Simulation summary

Formula  Symmetry  Case  Functional  Result  experiment
HfSnPtSe6  #8  on the lattice of TiSnPtSe6  r2SCAN+D3(BJ)  calculated min. direct gap 1.259 eV  -
Cu2CdSiS4  #31  -0.75% uniaxial strain along [010]  HSE06  calculated min. direct gap 2.337 eV  unstrained Cu2CdSiS4 (Pmn21): optical gap = 2.52 eV (at an unstated temperature, by diffuse reflectance spectroscopy)
As4S3O  #1  -3% biaxial strain in the (001) plane  N12-SX  calculated min. direct gap 1.727 eV  -
H2InBr5  #1  on the lattice of H2GaBr5  r2SCAN+D3(BJ)  calculated min. direct gap 3.223 eV  -
CdSnS3  #148  -  r2SCAN+SOC  calculated min. direct gap 1.221 eV  -
NiAs2  #15  on the lattice of PdAs2  HSE06  calculated min. direct gap 1.008 eV  unstrained NiAs2 (β, rammelsbergite, marcasite type, Pnnm): band gap = 0.05 eV (ceramic, thermal gap, approximate, from data at 400-500 K, resistivity vs temperature)
K2PbHfTe4  #10  at 1 GPa  r2SCAN  calculated min. direct gap 0.647 eV  -
Ga4P3Sb  R3m  -  HISS+SOC  calculated min. direct gap 0.559 eV  -
CaSnSe2  #166  on the lattice of SrSnSe2  evGW@r2SCAN  calculated min. direct gap 1.724 eV  -
InAl3PAs3  #156  -  LC-ωPBE  calculated min. direct gap 6.393 eV  -
GaSc2Al3N6  #156  -  AM05  calculated min. direct gap 1.346 eV  -
HfO2  P42/nmc  +4.5% uniaxial strain along [001]  HSE06  calculated min. direct gap 6.500 eV; strain energy 17.46 meV per atom; longitudinal stress in uniaxial tension (+) or compression (−) 10.90 GPa  unstrained HfO2 (phase not stated): smallest direct gap = 5.9 eV